## TiTa (R-3m)
DFT (PBEsol) results
volume: 17.5 Å3/atom

## Ba2In2O5 (Ima2)
DFT (PBE) results
volume: 17.9 Å3/atom
experiment: volume 16.97 Å³/atom (diffraction)

## Al₃TaTi₂ (#123)
DFT (PBEsol) results
volume: 16.0 Å3/atom

## Al₄ZnMgO₈ (#8), +1.5% biaxial strain parallel to (001)
SevenNet-l3i5 (machine-learned potential) results
volume: 10.2 Å3/atom

## rutile TiO2 (P42/mnm), at 12 GPa
GFN1-xTB (tight binding) results
volume: 8.6 Å3/atom
experiment: TiO2 (P42/mnm) at ambient pressure: volume 10.40 Å³/atom (diffraction)

## Mo₄HfZrN₆ (#164), -3% strain applied along the [0001] axis
DFT (PBEsol) results
volume: 10.3 Å3/atom

## 24R-SiC (R3m), -2.4% biaxial strain in the (0001) plane
DFT (PBE) results
volume: 10.0 Å3/atom
experiment: unstrained SiC (24-layer polytype, R3m): volume 10.37 Å³/atom (diffraction)

## Ga₂CS (#156)
PBE+D3(BJ) results
volume: 16.2 Å3/atom

## Ga₅P₂As₃ (#119), -0.5% strain applied along the [100] axis
GFN1-xTB (tight binding) results
volume: 23.3 Å3/atom

## AlGaP₂ (#115)
PBEsol+D3(BJ) results
volume: 20.1 Å3/atom

## CuAuY₂Sb₄ (#115), +3% biaxial strain parallel to (001)
DFT (PBEsol) results
volume: 23.2 Å3/atom

## GeSiO₄ (#65)
PET-OMat-S (machine-learned potential) results
volume: 8.9 Å3/atom

## CuAl (#59), +2.4% biaxial strain parallel to (010)
DFT (r2SCAN) results
volume: 13.4 Å3/atom
experiment: unstrained CuAl (C2/m): volume 14.03 Å³/atom (diffraction)

## VW₃S₈ (#25)
GFN1-xTB (tight binding) results
volume: 16.5 Å3/atom

## BaCl₂ (#164)
DFT (LDA) results
volume: 32.2 Å3/atom
experiment: BaCl2 (Fm-3m): volume 32.95 Å³/atom (diffraction)

## Hf2Ta3NbC6 (Cm)
MACE-MPA-0 (machine-learned potential) results
volume: 11.6 Å3/atom

## Ga₄NAs₃ (#65), at 8 gigapascals
DFT (PBE) results
volume: 15.9 Å3/atom

## Zn₂HgCdS₄ (#1), P1-type order, 58% pairs of dissimilar atoms
PET-OMat-S (machine-learned potential) results
volume: 23.2 Å3/atom

## MgCdZnO3 (P3m1), +0.75% uniaxial strain along [1-100]
CHGNet 0.3.0 (machine-learned potential) results
volume: 11.1 Å3/atom

## Na9Ga4 (Cmcm), at 3 GPa
DFT (r2SCAN) results
volume: 22.6 Å3/atom

## Ca3Hf3Cd2C2 (P-4m2), -1.5% biaxial strain in the (001) plane
DFT (r2SCAN) results
volume: 20.8 Å3/atom

## B2 AlRu (Pm-3m)
revTPSS results
volume: 13.3 Å3/atom
experiment: volume 13.39 Å³/atom (diffraction)

## Al₂GaB₃N₆ (#156)
DFT (r2SCAN) results
volume: 8.3 Å3/atom

## TiGe (#216)
DFT (PBE) results
volume: 25.0 Å3/atom

## CaSrS₂ (#166)
DFT (PBE) results
volume: 25.6 Å3/atom

## MoZrO₅ (#6), -1% biaxial strain parallel to (010)
DFT (PBE) results
volume: 13.8 Å3/atom

## VNb₃Ti₂N₆ (#8)
DFT (PBE) results
volume: 10.1 Å3/atom

## PtLu₂Li (#225)
DFT (r2SCAN) results
volume: 20.1 Å3/atom

## PdPtSi₂ (#26)
DFT (LDA) results
volume: 14.6 Å3/atom

## Hg₂SeTe (#160)
Stillinger-Weber (force field) results
volume: 30.8 Å3/atom

## AlB2-type NbB₂, at 5 gigapascals
rSCAN results
volume: 9.1 Å3/atom

## GaSb (#187)
MACE-MPA-0 (machine-learned potential) results
volume: 23.8 Å3/atom